Computed values

MgCdPb2P4 [I-4] / DFT (PBEsol) / formation energy: 0.02 eV/atom
ScBr2I [Cmcm] / r2SCAN meta-GGA / lowest optical phonon at the zone centre (negative if imaginary): 22.14 cm⁻¹ / mean electronic relative permittivity: 4.138 / long-wavelength refractive index (mean over directions): 2.034
Ti3VCN [Imm2] / MACE-MPA-0 (machine-learned potential) / lowest optical phonon at the zone centre (negative if imaginary): 133.1 cm⁻¹
BaAuInGe2 [I4mm], keeping the BaAuAlGe2 lattice / r2SCAN+SOC / theoretical band gap: 0.00 eV
Li2ReBr2Cl4 [P-1] / r2SCAN+rVV10 (remark: not the ground state) / volume: 22.8 Å³/atom
Sc3NiZn2 [P4/mmm] / SCAN (remark: doubtful: it includes the strain energy of another functional's geometry) / formation energy: -0.50 eV/atom
Cd5S4Se [R3m], external pressure of 8 GPa / DFT (PBEsol) / theoretical smallest direct gap: 0.844 eV
SiO2 [Ibam] / DFT (PBEsol) / volume: 13.4 Å³/atom; vs observed: SiO2 (P3221): volume 13.03 Å³/atom (diffraction)
stannite Cu2ZnGeS4 [I-42m], uniaxially strained by +1.6% along [001] / MACE-MPA-0+D3(BJ) (machine-learned potential) / volume: 18.4 Å³/atom
Ta3Cr2 [I4/mmm] / HSEsol / lowest optical phonon at the zone centre (negative if imaginary): -59.92 cm⁻¹
TiNbRu3Ga [Amm2], uniaxially strained by -1.5% along [001] / rev-vdW-DF2 / density of states within about 0.2 eV of the Fermi level: 0.213 states/eV per atom
RhAgCu4 [F-43m] / r2SCAN meta-GGA / formation energy: 0.10 eV/atom